Calculated properties

Substitutional nickel on the copper site (Ni(Cu)) in scandium copper selenide ScCuSe2 in P3m1, #156 (1 out of 9) was studied in r2SCAN, where its lattice parameter a equals 3.909 Å, its unit-cell parameter c equals 6.274 Å, its ⟨d⟩ from the doped site to its 4 NNs equals 2.362 Å and its change in cell volume per atom equals -0.740 %.
Cu substituting for Cd in CdZnTe2 in R3m (1 in 7) was studied in r2SCAN, where its lattice parameter a equals 4.429 Å, its unit-cell parameter c equals 21.88 Å, its ⟨d⟩ from the doped site to its 4 NNs equals 2.568 Å and its change in cell volume per atom equals -2.629 %.
Ba2NiH4 in I4/mmm was studied in HSE06, where its lattice parameter a equals 4.016 Å, its theoretical density equals 4.696 g/cm3, its average nearest-neighbor distance equals 2.141 Å and its mean bond length at the Ba site for 8-fold coordination equals 2.735 Å.
Substitutional niobium on the tantalum site (Nb(Ta)) in strontium tantalum ruthenium oxide Sr2TaRuO6 in Fm-3m, #225 (1 out of 4) was studied in r2SCAN, where its lattice parameter a equals 7.975 Å, its ⟨d⟩ from the doped site to its 6 NNs equals 1.978 Å and its change in cell volume per atom equals -0.099 %.
Mg3CoAu2 in P4/mmm was studied in r2SCAN (remark: doubtful: the cells may be in different spin or electronic states, so their differences needn't come from the stated change), where its lattice parameter a equals 3.130 Å, its unit-cell parameter c equals 9.809 Å, its theoretical density equals 9.086 g/cm3, its average nearest-neighbor distance equals 2.719 Å and its mean bond length at the Co site for 8-fold coordination equals 2.630 Å.
Within r2SCAN, intermetallic Zr3Rh2PdAl3 in P-62m, #189 is found to have a lattice parameter a of 7.141 Å, a unit-cell parameter c of 3.531 Å, a theoretical density of 7.100 g/cm3, an average nearest-neighbor distance of 2.660 Å and a minimum distance between any two atoms of 2.547 Å.
CuGaMg3PdY3 in P-6, #174 was studied in r2SCAN, where its lattice parameter a equals 7.470 Å and its unit-cell parameter c equals 4.072 Å.
In experiments on BaZrO3 (Pm-3m), a = 4.2 Å (cubic perovskite) and the density is 6.24 g/cm³ (cubic perovskite). Within r2SCAN, cubic barium zirconate in Pm-3m, #221 is found to have a lattice parameter a of 4.205 Å, a theoretical density of 6.176 g/cm3, an average nearest-neighbor distance of 2.277 Å and a mean bond length at the Zr site for 6-fold coordination of 2.103 Å.
Within r2SCAN, substitutional selenium on the silver site (Se(Ag)) in Ag2O3 (silver(III) oxide) in Fdd2, #43 (12.5% Se-doped) is found to have a lattice parameter a of 10.54 Å, a cell parameter along the b axis of 12.98 Å, a unit-cell parameter c of 3.745 Å, a ⟨d⟩ from the doped site to its 4 NNs of 1.882 Å and a change in cell volume per atom of 2.012 %.
As measured, Rb2LiLuCl6 (Fm-3m) has a = 10.269 Å (elpasolite (cubic K2NaAlF6 type), powder X-ray diffraction). the rubidium lithium lutetium chloride Rb2LiLuCl6 in Fm-3m, #225 was studied in r2SCAN, where its lattice parameter a equals 10.25 Å.
C substituting for P (next to 1 Ga and 3 In) in In5GaP6 in P2 (1 in 12) was studied in r2SCAN, where its lattice parameter a equals 5.763 Å, its cell parameter along the b axis equals 5.738 Å, its unit-cell parameter c equals 9.111 Å, its ⟨d⟩ from the doped site to its 4 NNs equals 2.179 Å and its change in cell volume per atom equals -3.704 %.
La3Pd2Sn4 in C2/m was studied in r2SCAN, where its lattice parameter a equals 11.70 Å, its cell parameter along the b axis equals 4.711 Å and its unit-cell parameter c equals 9.041 Å.
Rb substituting for Ba in BaNi3Ga2 in P-1 (1 in 4) was studied in r2SCAN, where its lattice parameter a equals 4.200 Å, its cell parameter along the b axis equals 7.768 Å, its ⟨d⟩ from the doped site to its 16 NNs equals 3.643 Å and its change in cell volume per atom equals 1.301 %.
Within r2SCAN, Hf substituting for Nb in NbW6Mo in Cmmm (1 in 4) is found to have a lattice parameter a of 6.363 Å, a cell parameter along the b axis of 9.020 Å, a unit-cell parameter c of 4.502 Å, a ⟨d⟩ from the doped site to its 8 NNs of 2.788 Å and a change in cell volume per atom of 0.390 %.
Within r2SCAN, Ge3Si in P-1, #2 is found to have a lattice parameter a of 3.971 Å, a cell parameter along the b axis of 6.864 Å and a unit-cell parameter c of 13.14 Å.
Substitutional boron on the nitrogen site (B(N)) (next to 4 Ti and 2 Zr) in zirconium titanium molybdenum nitride ZrTi2MoN2 in P2/m, #10 (1 out of 8) was studied in r2SCAN, where its lattice parameter a equals 4.896 Å, its cell parameter along the b axis equals 3.077 Å, its unit-cell parameter c equals 10.54 Å, its ⟨d⟩ from the doped site to its 6 NNs equals 2.199 Å and its change in cell volume per atom equals 1.859 %.
Within HSE06, the indium aluminum nitride In2Al3N5 in C2, #5 is found to have a lattice parameter a of 10.20 Å, a cell parameter along the b axis of 4.618 Å, a unit-cell parameter c of 7.232 Å, a theoretical density of 5.198 g/cm3, an average nearest-neighbor distance of 1.942 Å and a conventional unit-cell parameter β of 134.4 °.
Within PBEsol, intermetallic Co2ZnAl3 in P4/mmm, #123 is found to have a lattice parameter a of 2.863 Å, a unit-cell parameter c of 9.087 Å, a theoretical density of 5.891 g/cm3, an average nearest-neighbor distance of 2.473 Å and a minimum distance between any two atoms of 2.413 Å.
A Lu atom occupying a Sb lattice site (site 1 of 3) in hexagonal Sb2Te (1 in 24) was studied in r²SCAN+D3(BJ), where its lattice parameter a equals 4.318 Å, its unit-cell parameter c equals 17.55 Å, its ⟨d⟩ from the doped site to its 3 NNs equals 3.073 Å and its change in cell volume per atom equals -0.689 %.
Substitutional bismuth on the zirconium site (Bi(Zr)) (6-fold site) in Ge2N8SiZr3 in Imm2, #44 (1 out of 6) was studied in PBEsol, where its lattice parameter a equals 5.926 Å, its cell parameter along the b axis equals 6.279 Å, its unit-cell parameter c equals 9.143 Å, its ⟨d⟩ from the doped site to its 6 NNs equals 2.334 Å and its change in cell volume per atom equals 2.617 %.
Within r2SCAN, the hafnium zirconium carbide Hf4Zr3C7 in R3m, #160 is found to have a lattice parameter a of 3.303 Å and a unit-cell parameter c of 56.65 Å.
As measured, TiGeTe6 (C2/m) has a = 13.97, b = 3.875, c = 17.409 Å (single crystal, 293 K, single-crystal X-ray diffraction, on the paper's own axes). As measured, TiGeTe6 (monoclinic) has a density of 6.39 g/cm³ (single crystal, 113 K, X-ray density). Within r²SCAN+D3(BJ), TiGeTe6 in C2/m is found to have a lattice parameter a of 14.25 Å, a cell parameter along the b axis of 3.911 Å, a unit-cell parameter c of 17.61 Å, a theoretical density of 6.205 g/cm3, an average nearest-neighbor distance of 2.784 Å and a conventional unit-cell parameter β of 104.9 °.
Within r2SCAN, substitutional cadmium on the calcium site (Cd(Ca)) in intermetallic CaPd3Au2 in P6/mmm, #191 (1 out of 6) is found to have a lattice parameter a of 5.375 Å, a unit-cell parameter c of 4.533 Å, a ⟨d⟩ from the doped site to its 18 NNs of 3.497 Å and a change in cell volume per atom of -0.217 %.
Substitutional scandium on the calcium site (Sc(Ca)) (8-fold site) in C3Ca3Cl2 in Cmcm, #63 (1 out of 12) was studied in r2SCAN, where its lattice parameter a equals 3.791 Å, its cell parameter along the b axis equals 13.35 Å, its unit-cell parameter c equals 11.53 Å, its ⟨d⟩ from the doped site to its 8 NNs equals 2.531 Å and its change in cell volume per atom equals -1.386 %.